{"compound": "Sn2SeS", "space_group": "P4/mmm", "method": "PET-OMat-S (machine-learned potential)", "mean atomic volume [Å³ per atom]": 26.4}
{"compound": "Li2CO3", "space_group": "P21/m", "method": "PBEsol", "mean atomic volume [Å³ per atom]": 10.2, "measured": "Li2CO3 (C2/c): volume 9.88 Å³/atom (diffraction)"}
{"compound": "YNi2Ge2", "space_group": "I4/mmm", "method": "r2SCAN", "mean atomic volume [Å³ per atom]": 15.9}
{"compound": "PbSnS2", "space_group": "Amm2", "method": "r2SCAN", "mean atomic volume [Å³ per atom]": 25.5}
{"compound": "cristobalite-like BAsO4", "method": "PBE", "mean atomic volume [Å³ per atom]": 12.0, "measured": "volume 11.26 Å³/atom (diffraction)"}
{"compound": "gamma-GaSe", "space_group": "R3m", "method": "PBE+D3(BJ)", "mean atomic volume [Å³ per atom]": 24.5, "measured": "GaSe (P63/mmc): volume 24.13 Å³/atom (diffraction)"}
{"compound": "Zn3CdO4", "space_group": "Pm-3m", "method": "PBEsol", "mean atomic volume [Å³ per atom]": 10.7}
{"compound": "W2FeB2", "space_group": "Immm", "method": "PBE", "mean atomic volume [Å³ per atom]": 10.4}
{"compound": "Si2GeC", "space_group": "P-4m2", "method": "GFN1-xTB (tight binding)", "mean atomic volume [Å³ per atom]": 16.3}
{"compound": "InTe", "space_group": "C2/m", "method": "PBEsol", "mean atomic volume [Å³ per atom]": 30.5, "measured": "InTe (Fm-3m): volume 29.22 Å³/atom (diffraction)"}
{"compound": "Ti3Ta3Ru4Cu2", "space_group": "P-3m1", "method": "PET-OMAD-S (machine-learned potential)", "mean atomic volume [Å³ per atom]": 14.7}
{"compound": "Sc2YInAl2N6", "space_group": "P1", "method": "PET-OMAD-S (machine-learned potential)", "mean atomic volume [Å³ per atom]": 13.3}
{"compound": "FeSi-type RhSn", "method": "PBEsol", "mean atomic volume [Å³ per atom]": 16.8, "measured": "volume 16.90 Å³/atom (diffraction)"}
{"compound": "PtPdGeSi", "space_group": "Pmn21", "method": "PBEsol", "mean atomic volume [Å³ per atom]": 15.4}
{"compound": "Ga2PAs", "space_group": "Pmc21", "method": "vdW-DF", "mean atomic volume [Å³ per atom]": 23.8}
{"compound": "ilmenite CdSnO3", "method": "PBE+D3(BJ)", "mean atomic volume [Å³ per atom]": 13.2}